## h-boron nitride [P6$_3$/mmc, no. 194], -3% isotropic strain within the (0001) plane
GW (G₀W₀@PBEsol) results
calculated direct gap E$_g$,dir: 5.432 eV
experiment: BN (hexagonal (h-BN), P63/mmc): smallest direct gap = 6.45 eV (film, doped, 300 K, photocurrent excitation spectroscopy)